Simulation summary

PBEsol predicts that NaIBr2 [P63/mmc, no. 194] has a calculated bandgap energy of 1.17 eV.
PBEsol predicts that the CrIrGa2 (110) surface [Fm-3m, no. 225] (d_slab = 10.7 Å) has a work function of 4.78 eV.
r²SCAN predicts that a Pb(Ga) center in Ga4NPAs2 [I-42m, no. 121] (1 of 16 replaced) has a lattice parameter a of 5.386 angstrom, a c-axis length of 10.64 angstrom, a d_avg (doped site to nearest atom) of 2.378 angstrom and a relative change in mean atomic volume of 2.997 %.
HSE06 gives the TaNb2VN4 (11-20) surface [P-6m2, no. 187] (d_slab = 4.3 Å) an electronic DOS in a window of about ±0.2 eV centered on the Fermi energy of 0.451 states/eV per atom.
r²SCAN gives Ta4Ir5 [I4/mmm, no. 139] a lattice parameter a of 8.504 angstrom and a c-axis length of 3.925 angstrom.
r²SCAN predicts that a neutral Zn(Cu) center in Sc4Cu2ZnAl [R-3m, no. 166] (32-atom simulation cell) has an electronic DOS in a window of about ±0.4 eV centered on the Fermi energy of 0.723 states/eV per atom.
Experiment gives undoped BiPO4 (P21/c) a band gap of 3.87 eV (powder, diffuse reflectance). r2SCANh+SOC gives a Se(O) center (site 2 of 2) in bismuth phosphate (BiPO4) [Cmcm, no. 63] (6.25% Se-doped) (remark: doubtful: the cell isn't fully relaxed) a calculated widest gap in the density of states around EF of 3.745 eV and a calculated electronic gap between occupied and empty levels of 3.745 eV.
LDA predicts that BaSr2Bi2 [P-3m1, no. 164] has a volume of 39.6 Å³/atom.
HSE06 gives a neutral Xe interstitial in Cu2HfSSe2 [P-1] (24-atom cell, from the pure elements) a defect formation energy of 6.57 eV.
r²SCAN gives a neutral Hf-on-Ru antisite in HfRuFeGa [F-43m] (32-atom cell, from the pure elements) (remark: doubtful) a defect formation energy of 1.40 eV.
rev-vdW-DF2 gives a neutral Ru(Rh) center (site 1 of 2) in RuRh3Al4 [Pmmm, no. 47] (supercell size: 32 atoms, reference: pure elements) (remark: doubtful: it includes the strain energy of another functional's geometry) a defect formation energy of 0.47 eV.
HSE06+D3 predicts that a 2D form of phosphonium bromide (PH4Br) [P4/nmm, no. 129] (1 ML) has a calculated min. direct gap of 5.542 eV.